Computed values

1. gamma-LiAlO₂: r²SCAN0 volume per atom 10.2 A^3/atom [measured: volume 10.52 Å³/atom (diffraction)]
2. Fe₃Si (#225): BEEF-vdW elastic modulus C33 254 GPa, elastic modulus C44 143 GPa, elastic modulus C66 143 GPa [measured: C44 135 GPa (single crystal, 293 K, ultrasonic)]
3. NaCl-type CeN: r²SCANh theoretical energy band gap 0.00 eV [measured: band gap 0 eV (a metal, no gap)]
4. CsCl-type TlBr (#221), r2SCAN+rVV10 optimized structure: HSE06 with spin-orbit coupling theoretical energy band gap 1.78 eV [measured: band gap 2.68 eV (CsCl type)]
5. YLF (LiYF₄): r²SCAN+rVV10 (remark: without LO-TO splitting) ω_max(Γ) 490 cm-1 [measured: highest zone-centre phonon 447 cm⁻¹ (Raman)]
6. CsBiGeS₄ (#14), r2SCAN+rVV10 optimized structure: G0W0@HSE06 theoretical energy band gap 3.11 eV [measured: CsBiGeS4 (monoclinic): band gap 2.28 eV]
7. diaspore (AlO(OH)) (#62): B3LYP theoretical smallest direct gap 7.74 eV
8. C16 Zr₂Ni: MACE-MPA-0 (a learned potential that was trained on PBE), at its own relaxed structure and not DFT's enthalpy of formation -0.33 eV per atom [measured: formation enthalpy -93.5 kJ/mol (by direct synthesis calorimetry)]
9. orthorhombic PdS2 (Pbca): r²SCAN volume per atom 20.1 A^3/atom [measured: volume 18.99 Å³/atom (diffraction)]
10. FeI₂ (#164): vdW-DF3-opt2 enthalpy of formation -0.07 eV per atom [measured: formation enthalpy -25 kcal/mol (298 K)]
11. antifluorite Mg₂Ge (#225), r²SCAN-relaxed geometry: LC-ωPBE theoretical energy band gap 4.09 eV [measured: band gap 0.57 eV]
12. orthorhombic perovskite SmScO₃: rev-vdW-DF2 a-axis lattice constant 5.780 angstrom, lattice parameter b 7.962 angstrom, unit-cell edge length c 5.515 angstrom [measured: a = 5.762, b = 7.967, c = 5.534 Å (diffraction, on the paper's own axes)]